| formula | symmetry | case | lab value | method | remark | result |
|---|---|---|---|---|---|---|
| Li3As | P63/mmc, no. 194 | constrained to the Li3P lattice | - | PET-OMat-S (machine-learned potential) | - | c44 25.54 GPa |
| BaSrHf2O6 | P4/mmm | - | - | GW (G0W0@PBE) | - | calculated energy gap 5.13 eV |
| defect chalcopyrite Ga2CdTe4 | I-4, no. 82 | - | - | HSE06@PBE | - | calculated energy gap 1.76 eV |
| skutterudite Os4LaP12 | - | - | - | PET-MAD-S 1.6 (machine-learned potential) | - | ΔHf -0.70 eV per atom |
| WO3 | P-421m | - | WO3 (P21/c): volume = 13.24 Å³/atom (diffraction) | PET-OMat-S (machine-learned potential) | - | volume 14.3 A^3/atom |
| Al2GaBSb4 | Pm, no. 6 | - | - | MACE-MPA-0+D3(BJ) (machine-learned potential) | - | Debye temperature from elastic constants 262.6 K |
| AlGa2P3 | P3m1, no. 156 | +2.4% equibiaxial strain in (0001), other strain components zero | - | MACE-MPA-0+D3(BJ) (machine-learned potential) | without LO-TO splitting | highest optical phonon frequency at Γ 431 1/cm |
| BiSbSe2Te | R3m, no. 160 | - | BiSbSe2Te (alloy, R-3m): bulk modulus = 46.5 GPa (high-pressure X-ray diffraction) | PBE+D3(BJ) | - | compression modulus 40 GPa |
| CuCo2 | P-3m1, no. 164 | (0001)-plane biaxial strain: +3% | - | MEAM (force field) | - | volume 11.7 A^3/atom |
| alpha-cristobalite SiO2 | P41212, no. 92 | - | SiO2 (amorphous, fused silica): band gap = 9.0 eV (298 K) | DFT-HSE06 | - | calculated energy gap 7.40 eV |
| cubic Co3O4 | - | (111)-plane biaxial strain: -2.25% | unstrained Co3O4 (Fd-3m): density = 6.07 g/cm³ (288 to 298 K); unstrained Co3O4 (H1_1 (spinel type), Fd-3m): a = 8.09 Å (diffraction) | DFT-PBEsol | not the ground state | lattice parameter a 7.925 Å; crystallographic density Dx 6.435 g/cm3; mean nearest-neighbour distance 1.880 Å; min. Co–1NN distance 1.878 Å; maximum first-shell Co–neighbour separation r_max 1.898 Å; out-of-plane strain ε⊥ for the (111) orientation 2.315 % |
| Ga2Sc5N7 | R-3m, no. 166 | (0001)-plane biaxial strain: +1.5% | - | PET-OMat-S+D3(BJ) (machine-learned potential) | - | volume 11.0 A^3/atom |
| GeRuSe4 | Cmmm, no. 65 | under an applied pressure of 2 GPa | - | PBEsol+SOC | - | calculated energy gap 0.00 eV |
| AgNaClI | P4/mmm, no. 123 | - | - | DFT-PBEsol | - | lattice parameter a 4.089 Å; c 6.151 Å; crystallographic density Dx 4.735 g/cm3; mean nearest-neighbour distance 2.891 Å |
| In | Fm-3m | - | In (face-centred tetragonal, I4/mmm): density = 7.31 g/cm³ (293 K) | DFT (LDA) | - | crystallographic density Dx 7.830 g/cm3; mean nearest-neighbour distance 3.253 Å; lattice parameter a 4.601 Å; mean distance between the indium site and the 12 closest atoms 3.253 Å |
| ordered Bi2Se0.75S0.25 | P3m1, no. 156 | +0.8% [0001] uniaxial strain | - | DFT-PBE | - | lattice parameter a 4.219 Å; c 24.54 Å; crystallographic density Dx 8.518 g/cm3; mean nearest-neighbour distance 3.027 Å; min. S–1NN distance 2.912 Å; maximum first-shell S–neighbour separation r_max 3.254 Å |
| cubic perovskite TiPbO3 | - | relaxed from Pmmm | TiPbO3 (P4mm): Debye temperature = 337 K (polycrystal, calorimetric, specific heat) | PBE+U | - | aggregate shear-wave velocity VS 3.387 km s⁻¹; Debye temperature from elastic constants 482.8 K |
| ordered Ga0.25Al0.75N | Cm, no. 8 | (001)-plane biaxial strain: -1% | - | DFT-PBE | - | electron effective mass 0.28 m_e |
| B1 ZnO | - | (001)-plane biaxial strain: -1.6% | unstrained ZnO (hexagonal, P63mc): refractive index = 2.02 (anisotropic); unstrained ZnO (wurtzite, P63mc): electronic permittivity = 3.74; unstrained ZnO (zincite, P63mc): size of the birefringence = 0.016 (at 589 nm, uniaxial positive) | DFT-PBEsol | - | wavenumber of the lowest-lying optical phonon at the Brillouin zone centre (negative if imaginary) 153.4 1/cm; average high-frequency dielectric constant 5.348; long-wavelength index of refraction (isotropic average) 2.313; optical anisotropy Δn (ne − no) 0.002 |
| TiGeSiO6 | P2 | -2.4% uniaxial strain along [001] | - | MACE-MPA-0 (machine-learned potential) | - | energy relative to the unstrained structure 2.059 meV atom⁻¹; uniaxial tensile stress (negative in compression) -1.582 GPa |
| ordered W0.125Mo0.875 | P2/m, no. 10 | - | - | SCAN | - | density of states N(E) averaged over approximately EF ± 0.2 eV 0.552 states/eV per atom |
| SiC3 | P-4m2, no. 115 | (001)-plane biaxial strain: +4.5% | - | DFT (LDA) | - | static dielectric constant ε0 8.7 |
| ordered Si0.5Ge0.5 | I-4m2, no. 119 | - | - | PBE0 | - | calculated Eg (direct) 1.828 eV |
| Pd4PtFe3 | P4/mmm, no. 123 | constrained to the Fe3PtNi4 lattice | - | DFT-PBEsol | - | density of states N(E) averaged over approximately EF ± 0.2 eV 0.865 states/eV per atom; spin polarization P close to the Fermi level -38.92 %; maximum site-projected spin moment 2.762 μB |